First-principles data

With SevenNet-0 (machine-learned potential), we obtain for TiHf₄CN₄ (R3m) an energy of formation of -1.64 eV per atom. With HSE06@PBE, we obtain for GaInO₃ (R32) a calculated smallest direct gap of 3.348 eV. As measured, GaInO3 (β-Ga2O3 type, C2/m) has a band gap of 3.3 eV (approximate). Calculations on InIrLi₂ (F4̄3m) (at 5 GPa) with PET-OMat-S (machine-learned potential) yield a volume of 14.9 Å³ per atom. Experimentally, InIrLi2 (Fm-3m) at ambient pressure has a volume of 17.01 Å³/atom (diffraction). Calculations on PdIrSi2 (P21/m) with MACE-MPA-0 (machine-learned potential) yield a volume of 14.7 Å³ per atom. Calculations on an isolated sheet of ordered WS₁.₅Se₀.₅ (+0.75% biaxial strain in its plane) with HSE06 hybrid DFT yield a calculated band gap of 2.33 eV. With DFT (PBE), we obtain for MgKAs (P4/nmm) a mean electron mass of 0.14 electron masses. Calculations on ilmenite NaSbO3 (R-3) with CHGNet 0.3.0 (machine-learned potential) yield a shear modulus (Hill average) of 24.90 GPa, a Young's modulus (Hill average) of 65.82 GPa, an elastic constant C11 of 131.6 GPa, an elastic constant C12 of 66.50 GPa, an elastic constant C13 of 29.22 GPa and an elastic constant C33 of 76.75 GPa. Calculations on AgLi₂Cl₃ (C2/m) with HSE06@PBE yield a calculated band gap of 4.52 eV. Calculations on Al₆As₅Sb (P3m1) (+1% biaxial strain in the (0001) plane) with PET-MAD-S 1.6 (machine-learned potential) yield a volume of 24.3 Å³ per atom. Calculations on Pt₇Sb (Fm3̄m) with DFT (PBEsol) yield a bulk modulus of 253 GPa. With DFT (PBEsol), we obtain for Fe (Fm3̄m) (remark: doubtful) a net moment of 0.42 μB per atom. As measured, Fe (phase not stated) has a saturation moment per atom of 2.2 μB (300 K, bulk value). With DFT (PBE), we obtain for AsAl₂BN₄ (Pm) a density of 4.141 g/cm³, a mean distance to the nearest neighbour of 1.767 Å, a lattice constant a of 5.192 Å, a lattice constant b of 2.891 Å, a lattice constant c of 5.228 Å and a β of the conventional cell of 90.50 °. With DFT (PBE), we obtain for SnMoW₂S₈ (P6̄m2) a density of states within about 0.4 eV of the Fermi level of 0.087 states/eV per atom. With SCAN, we obtain for CoNiAu2Sn4 (C2/m) a density of states within about 0.2 eV of the Fermi level of 0.458 states/eV per atom. With AM05, we obtain for Ti₃NbSi₂Ge₂ (Pmmm) (remark: doubtful: it includes the strain energy of another functional's geometry) an energy of formation of -0.52 eV per atom. Calculations on Si₃N₄ (P6₃/m) (at 20 GPa, started as P63) with DFT (PBE) yield a volume of 9.9 Å³ per atom. In experiments on Si3N4 (P63/m) at ambient pressure, the volume is 10.39 Å³/atom (200 K, diffraction).